Simulation summary

In experiments on VC (NaCl type, Fm-3m), the band gap is 0 eV (a metal, no gap).
Q: What does WC give for hexagonal VC (space group P63/mmc) (started as NiAs type)?
A: The calculated bandgap is 0.0 eV.

Task: estimate the LDA result for LiWO2 (space group R-3m).
Answer: calculated bandgap 0.0 eV

Task: estimate the GGA-PBEsol result for HfSi (space group P63/mmc) (started as wurtzite).
Answer: calculated bandgap 0.0 eV

Q: What does mBJ give for Sc4SiO8 (space group C2/m) (at 1.5 GPa)?
A: The calculated bandgap is 4.7 eV.

In experiments on LaNbO4 (C2/c), the optical gap is 4.35 eV (from a fit that allows for excitons, at an unstated temperature, by diffuse reflectance, on a powder).
Q: What does rSCAN give for tetragonal LaNbO4 (space group P-4m2) (on the lattice of YNbO4)?
A: The calculated bandgap is 1.5 eV.

Experiment gives unstrained NbB2 (P6/mmm) a band gap of 0 eV (a metal, no gap).
Task: estimate the RPBE result for AlB2-type NbB2 (space group P6/mmm) (+1.5% uniaxial strain along [1-100]).
Answer: calculated bandgap 0.0 eV

Task: estimate the WC result for trigonal MgCdZn2S4 (space group P3m1) (P3m1 order with 40% unlike pairs).
Answer: calculated bandgap 1.7 eV

Q: What does WC give for Cd3STe2 (space group I-4m2)?
A: The calculated bandgap is 0.4 eV.

Q: What does rev-vdW-DF2 give for trigonal W2Mo2Se3Te5 (space group P3m1) (+3.38% shear strain between [1-100] and [0001])?
A: The calculated bandgap is 0.5 eV.

Measurements on FeSi (P213) find a band gap of 0.06 eV (B20, approximate value).
Q: What does LDA give for B20 FeSi (remark: doubtful: the gap is so narrow that the bands may be crossed or inverted)?
A: The calculated bandgap is 0.1 eV.

Task: estimate the PBE+D3(BJ) result for ScAl2N3 (space group P-3m1).
Answer: calculated bandgap 2.0 eV

Task: estimate the GGA-PBEsol result for Re2Cr (space group P-3m1) (-2.4% biaxial strain in the (10-10) plane).
Answer: calculated bandgap 0.0 eV

Task: estimate the LDA result for orthorhombic SnGeSeTe (space group Pmm2) (+0.75% biaxial strain in the (001) plane).
Answer: calculated bandgap 0.0 eV

Experiment gives RuSi (P213) a band gap of 0.26 eV (electrical transport).
Q: What does mBJ give for B20 RuSi?
A: The calculated bandgap is 0.2 eV.

Q: What does GGA-PBE give for In3GaSb4 (space group R3m) (+1.5% uniaxial strain along [0001])?
A: The calculated bandgap is 0.0 eV.

Task: estimate the HSE06 result for tetragonal Cs2ClBr (space group P4/mmm) (+3.6% biaxial strain in the (001) plane, other dimensions held).
Answer: calculated bandgap 5.7 eV

Q: What does LDA (VWN) give for a sheet of Hg2ClBr3?
A: The calculated bandgap is 2.7 eV.

Task: estimate the HSE06@PBE result for trigonal Ge3N4 (space group P31c) (+0.5% biaxial strain in the (0001) plane).
Answer: calculated bandgap 3.9 eV

Q: What does GGA-PBEsol give for trigonal BeCdO2 (space group P3m1)?
A: The calculated bandgap is 0.7 eV.

Q: What does r²SCAN give for tetragonal Sr2HfSnO6 (space group I4/m) (-3% uniaxial strain along [110], other dimensions held)?
A: The calculated bandgap is 4.9 eV.

Q: What does HSE06@PBE give for monoclinic CsRbSnBr3I3 (space group C2)?
A: The calculated bandgap is 1.4 eV.

Q: What does r²SCAN give for Cd3ZnSe4 (space group P21) (+1% uniaxial strain along [001])?
A: The calculated bandgap is 1.2 eV.

Task: estimate the r²SCAN result for Pd3Ni3GeSi2 (space group P-6) (+2.4% biaxial strain in the (0001) plane).
Answer: calculated bandgap 0.0 eV

In experiments on Se (P3221), the band gap is 1.8 eV (0 K).
Task: estimate the LAK result for t-Se.
Answer: calculated bandgap 0.9 eV

Experiment gives unstrained CdS (sphalerite, F-43m) a band gap of 2.42 eV (298 K).
Task: estimate the HSE06@PBE result for zincblende CdS (+2% uniaxial strain along [001]).
Answer: calculated bandgap 2.0 eV

When NaAlSi (P4/nmm) is measured, the band gap is 0 eV (a metal, no gap).
Q: What does vdW-DF-cx give for tetragonal NaAlSi (space group P4/nmm)?
A: The calculated bandgap is 0.0 eV.

When unstrained TiO2 (rutile, P42/mnm) is measured, the band gap is 3.0 eV (direct).
Task: estimate the HSE06 result for rutile TiO2 (space group P42/mnm) (-1% biaxial strain in the (001) plane).
Answer: calculated bandgap 3.3 eV

As measured, WMoS4 (alloy, P63/mmc) has a band gap of 1.4 eV (photoluminescence at ambient conditions).
Q: What does r²SCAN give for hexagonal WMoS4 (space group P-6m2)?
A: The calculated bandgap is 0.9 eV.

When SiO2 (amorphous) is measured, the band gap is 9.1 eV.
Q: What does HSE06@PBE give for orthorhombic SiO2 (space group Pccn)?
A: The calculated bandgap is 7.5 eV.

Q: What does HSE06@PBE give for a sheet of W2SSe3 (-0.8% uniaxial strain in its plane, at right angles to a shortest lattice vector)?
A: The calculated bandgap is 2.1 eV.

In experiments on unstrained Al2Pt (Fm-3m), the band gap is 0 eV (a metal, no gap).
Q: What does r²SCAN give for cubic Al2Pt (space group Fm-3m) (on the lattice of Al2Cu)?
A: The calculated bandgap is 0.0 eV.

Task: estimate the GGA-PBE result for orthorhombic PtCuAl4 (space group Cmmm).
Answer: calculated bandgap 0.0 eV